First-principles data

Compound  Space group  Case  Theory  Mean atomic volume [Å3/atom]  expt.
scheelite-type calcium molybdate  I4_1/a  (001) in-plane biaxial strain of +2%  SevenNet-0 (machine-learned potential)  13.9  unstrained CaMoO4 (I41/a): volume = 12.98 Å³/atom (diffraction)
Zr3SiP  Cmcm  -  PET-OMat-S (machine-learned potential)  19.8  -
CdZn4O5  I4/mmm  +1% biaxial strain in the (001) plane  DFT-r2SCAN  10.7  -
AlNaSe2  I-42d  uniaxially strained by +1.6% along [110]  PET-OMat-S+D3(BJ) (machine-learned potential)  25.1  unstrained AlNaSe2 (C2/c): volume = 24.88 Å³/atom (diffraction)
cesium auride  Pm-3m  at 8 GPa  DFT-PBEsol  27.9  CsAu (Pm-3m) at ambient pressure: volume = 38.60 Å³/atom (293 K, diffraction)
ZrHf2Se4Te2  P-3m1  -  rev-vdW-DF2  26.7  -
La4Al3Cd  C2/m  -  DFT-PBEsol  26.0  -
Ba3Cu4Sb4  C2/m  -  DFT-PBEsol  25.7  -
ordered Cd0.8Zn0.2S  I-4m2  (001) in-plane biaxial strain of -1.6%  PET-MAD-S 1.6 (machine-learned potential)  23.8  -
AlIn2Sb3  I4/mmm  uniaxially strained by -3% along [110]  DFT-PBEsol  25.5  -
C5H12N2S  P21/c  at 2 GPa  r2SCAN+D4  7.8  C5H12N2S (P21/c) at ambient pressure: volume = 9.82 Å³/atom (293 K, diffraction)
Cs4HClBr2  P2/m  -  DFT (LDA)  38.8  -
TaZrSe2  P63/mmc  -  SevenNet-l3i5 (machine-learned potential)  22.6  -
cesium tetrafluoroaurate  P4/mmm  -  SCAN  19.4  -
Hf2VSe4Te2  Cm  -  rev-vdW-DF2  25.0  -
WSnPt2S8  C2/m  -  PET-OMat-S (machine-learned potential)  22.2  -